Computed values

Ta₃Nb₂Au intermetallic (P4/mmm, tetragonal), neutral Nb antisite on the Ta site (NbTa) (next to 4 Au, 4 Nb and 6 Ta), 24-atom cell, μi = μi(pure element) by DFT (PBEsol) => E_f -0.03 eV
Y₆PtZn₅ intermetallic (Cmmm, orthorhombic), (010) face, 7.4 Å slab by HSE12s (remark: doubtful: it includes the strain energy of another functional's geometry) => E_surf 1.19 J/m2
ZrCd intermetallic (P4/nmm, tetragonal), neutral Cd antisite on the Zr site (CdZr), 36-atom supercell, Cd-rich conditions by DFT-LDA (remark: doubtful: it includes the strain energy of another functional's geometry) => E_f 0.13 eV
Ba₄Rh₂AuZn intermetallic (P-6m2, hexagonal), neutral vacancy on the Zn sublattice (VZn), 32-atom cell, μi = μi(pure element) by BEEF-vdW (remark: doubtful: it includes the strain energy of another functional's geometry) => E_f 1.06 eV
double perovskite Cs₂NaBiCl₆, O substituting for Cl (OCl), 1 out of 18 by HSE06 hybrid DFT => computed max. energy gap near EF 3.070 eV, computed highest occupied to lowest unoccupied eigenvalue gap 1.235 eV, net spin magnetic moment per cell 1 μB, largest local spin magnetic moment μ_spin 0.384 μB; vs observed: undoped Cs2NaBiCl6 (Fm-3m): optical gap 3.1 eV (powder, diffuse reflectance)
Nb3B2 (P4/mbm) by rSCAN => DOS within ~0.4 eV of EF 0.288 states/eV per atom
ZrSe2 (P63mc), sheet, 1 layer by TASK => electron affinity χ 4.79 eV; vs observed: ZrSe2 (P-3m1): electron affinity 5.02 eV ((001) face, photoemission threshold minus known band gap)
SrMgAu₅ intermetallic (I-4m2, tetragonal), Cd substituting for Mg (CdMg), 1 out of 4 by OFR2 => DOS within ~0.4 eV of EF 0.331 states/eV per atom
barium silver telluride (BaAg₃Te₃) (R-3, rhombohedral) by r²SCAN+SOC => DOS within ~0.4 eV of EF 0.548 states/eV per atom
CaSeO3 (P21/c), Sb substituting for Se, 1 in 8 by HSE06 hybrid DFT (remark: doubtful: two programs disagree under PBEsol) => substitution energy 0.65 eV
Ba₂SiS₄ (Ama2, orthorhombic), neutral vacancy on the Ba sublattice (VBa) (6-fold site), 28-atom supercell by WC => net spin magnetic moment per cell 2 μB, largest local spin magnetic moment μ_spin 0.449 μB
FeRh2Al8, (001) film, about 11 Å thick (on the ordered crystal's own axes) by r2SCAN meta-GGA (remark: not the ground state) => net magnetic moment μ 0.09 μB/atom
BiSbSTe₂ (Cm, monoclinic), freestanding sheet, 2L by HSE06@PBE => computed bandgap energy 0.78 eV
Pd₅Cu₄ intermetallic (I4/mmm, tetragonal), (101) face, 10.1 Å slab by r²SCAN+SOC => workfunction 4.85 eV
LaRuNAs (P4/nmm, tetragonal), neutral vacancy on the La sublattice (VLa), 32-atom supercell by r2SCAN meta-GGA => DOS within ~0.4 eV of EF 0.379 states/eV per atom
FeIr₂ intermetallic (P-3m1, trigonal), Ru substituting for Fe (RuFe), 1 out of 9 by r2SCAN meta-GGA => unit-cell parameter a 2.699 Å, lattice parameter c 6.496 Å, ⟨d⟩ from the doped site to its 12 NNs 2.655 Å, relative change in volume per atom 0.364 %
IrBi3O7 (Cmcm) by AM05 => DOS within ~0.4 eV of EF 0.349 states/eV per atom
Ga6Al2NP7 (R3m), Se substituting for P (site 3 of 7), 1 in 21 by PET-OMAD-S (machine-learned potential) => substitution energy -0.25 eV
La4Ni3O8 (I4/mmm) by r2SCAN meta-GGA => unit-cell parameter a 3.949 Å, lattice parameter c 26.23 Å; vs observed: a = 3.97, c = 26.092 Å (single crystal, 295 K, synchrotron single-crystal XRD)
Mg₆LaCu₂ intermetallic (P4/mmm, tetragonal), neutral vacancy on the Mg sublattice (VMg) (site 3 of 3), 72-atom cell, μi = μi(pure element) by PET-OMat-S (machine-learned potential) => E_f 1.03 eV
Ba₂SrAg intermetallic (R3m, rhombohedral), neutral H interstitial (Hᵢ), 28-atom cell, μi = μi(pure element) by vdW-DF-cx (remark: doubtful: it includes the strain energy of another functional's geometry) => E_f -1.03 eV
SrGa₅ intermetallic (P6/mmm, hexagonal), (11-20) face, 11.4 Å slab by r2SCAN meta-GGA => workfunction 3.37 eV
Co₃Ni intermetallic (P6₃/mmc, hexagonal), (10-10) face, 8.5 Å slab by r2SCAN meta-GGA => workfunction 4.80 eV
Gd₂CCl (R-3m, rhombohedral) by HSE06 hybrid DFT => DOS within ~0.2 eV of EF 0.221 states/eV per atom, spin polarisation near the Fermi level 2.14 %, largest local spin magnetic moment μ_spin 7.088 μB